Computed values

monoclinic GaRbBr$_{3}$ [#12] by hybrid DFT (HSE06) -> calculated band gap 4.1 eV
hexagonal TiO$_{3}$ [#182], keeping the IrO$_{3}$ lattice by MN15-L -> calculated band gap 0.0 eV
NbCrN [P4/nmm] by hybrid DFT (HSE06) -> volume 11 Å³ per atom [lab value: volume = 11.36 Å³/atom (diffraction)]
tetragonal FeS (iron(II) sulfide) [#129], +1% [100] uniaxial strain by DFT (LDA) -> volume 15 Å³ per atom [lab value: unstrained FeS (P4/nmm): volume = 17.03 Å³/atom (298 K, diffraction)]
Ca4O4Br3Cl [Cm] by HSE06+D3(BJ) -> volume 20 Å³ per atom
tetragonal V$_{5}$Ta$_{2}$ [#139], keeping the Ta$_{2}$Nb$_{5}$ lattice by DFT (PBEsol) -> density of states within about 0.2 eV of the Fermi level 1.964 states/eV per atom
ZrTi2Cu [P4/mmm] by r2SCAN+rVV10 -> volume 17 Å³ per atom
tetragonal Al$_{2}$CuAsS$_{2}$ [#119] by DFT (PBEsol) -> hole mass (harmonic mean over directions) 0.449 m_e, shear modulus (Hill average) 35.74 GPa, Young's modulus (Hill average) 93.70 GPa, elastic constant C11 146.7 GPa, elastic constant C12 38.37 GPa
wurtzite gallium arsenide [#186] by PET-OMAD-S (machine-learned potential) -> volume 23 Å³ per atom [lab value: GaAs (F-43m): volume = 22.59 Å³/atom (diffraction)]
Sc2AlN3 [P-3m1] by PBEsol on HSE06 bands + SOC -> electron mobility at 300 K (mean over directions) 665.3 cm²/(V s), electron mobility at 300 K (in the basal plane) 672.7 cm²/(V s), electron mobility at 300 K (along c) 650.6 cm²/(V s), electron mobility at 300 K (in the strained plane, on average) 672.7 cm²/(V s), electron mobility at 300 K (normal to the strained plane) 650.6 cm²/(V s), hole mobility at 300 K (mean over directions) 444.6 cm²/(V s)
tetragonal NiHf$_{3}$ [#123] by DFT (r2SCAN) (remark: doubtful: differences from other cells or methods may come from unequal k-meshes, smearings or other settings) -> resistivity at 300 K 62 μΩ cm
monoclinic MgV$_{2}$O$_{6}$ (magnesium metavanadate) [#12], -3.6% [100] uniaxial strain by DFT (r2SCAN) (remark: doubtful: a label or description may not fit the structure that was computed) -> energy relative to the unstrained cell 1.675 meV/atom, uniaxial stress, positive in tension -1.536 GPa
orthorhombic MgBa$_{2}$P$_{2}$ [#36] by DFT (r2SCAN) -> lattice constant a 4.484 Å, lattice constant b 16.98 Å, lattice constant c 8.050 Å, density 3.911 g/cm³, mean distance to the nearest neighbour 2.857 Å, mean distance from Ba to its 7 nearest neighbours 3.364 Å
tetragonal MgCs$_{2}$H$_{4}$ [#139] by AM05 -> volume 20 Å³ per atom [lab value: MgCs2H4 (Pnma): volume = 23.59 Å³/atom (diffraction)]
MgCdHg2S4 [Pm] by DFT (PBEsol) (remark: without LO-TO splitting) -> top optical phonon 337 cm⁻¹
CuCrSe2 [R3m], at 5 GPa by DFT (r2SCAN) -> largest spin moment on one atom 2.999 μB